DFT results

compound & symmetry & case & measured & functional & remark & calculated E$_{gap}$ [eV] \\
\hline
BaPtNiAs$_{2}$ & I-4m2 & - & - & HSEsol+SOC & - & 0.00 \\
TaPdSi & P-62m & - & - & r2SCAN & - & 0.00 \\
Lu2TeS & R-3m & - & - & HSE06 & - & 0.00 \\
AgTlI$_{2}$ & I4/mcm & under 4 GPa pressure & - & optPBE-vdW & - & 1.35 \\
Ti$_{3}$NbCN$_{3}$ & R3m & - & - & r2SCAN & - & 0.00 \\
LiTlO & R-3m & - & - & DD-RSH-CAM & - & 2.40 \\
CsRhF6 & R-3 & - & - & r2SCAN & - & 0.23 \\
Cd$_{2}$SSe & I-42d & - & - & HSEsol & - & 1.61 \\
CdZnSi2SbP3 & P1 & at 2 GPa & - & HSE06 & - & 1.57 \\
Cs2SrMnBr6 & P-3m1 & - & - & r²SCANh & - & 4.36 \\
YCo$_{2}$SiAs & I4mm & in the YCo$_{2}$SiP lattice & - & r²SCAN+rVV10 & - & 0.00 \\
Rb2BaPtO4 & I-4m2 & - & - & HSE06 & doubtful & 0.47 \\
BaSe & P63/mmc & - & BaSe (phase not stated): band gap = 3.42 eV (2 K, indirect, X-Γ) & HSE06 & - & 2.55 \\
In$_{2}$O$_{3}$ (diindium trioxide) & R-3 & [11-20]–[1-100] shear strain: +0.75% & unstrained In2O3 (bixbyite, Ia-3): band gap = 2.7 eV (indirect, from optical absorption, approximate) & HSE06 & - & 2.74 \\
ScO2 & C2/m & - & - & DD-r²SCANH & - & 6.15 \\
CuAuZnGeSe$_{4}$ & I-4 & - & - & HSE06 & - & 0.71 \\
Ag$_{3}$AuTeSe & R3 & biaxially strained by +1.6% in the (0001) plane & - & HSE06 & - & 1.10 \\
Sn3Bi2Se6 & P-31m & - & - & HSEsol+SOC & - & 0.00 \\
GaBP2 & P-4m2 & -1% uniaxial strain along [001] & - & HSE06 & - & 1.29 \\
Zn$_{3}$WN$_{4}$ & I-42m & - & Zn3WN4 (Pmn21): band gap = 4.0 eV (powder, diffuse reflectance) & LC-ωPBE & - & 8.39 \\
CaSr$_{2}$Sb$_{2}$ & P-3m1 & - & - & r²SCAN0 & - & 1.68 \\
ScHfTaO$_{6}$ & P4$_{2}$nm & ε_[100] = +4.5%, uniaxial & - & GW (G0W0 from r²SCAN) & - & 5.11 \\
BSi$_{2}$P & I-42d & under 12 GPa pressure & - & M06-SX & - & 0.72 \\
LuPd$_{2}$Sn & Fm-3m & [001]–[110] shear strain: +1.5% & unstrained LuPd2Sn (Fm-3m): band gap = 0 eV (a metal, no gap) & HSE06 & - & 0.00 \\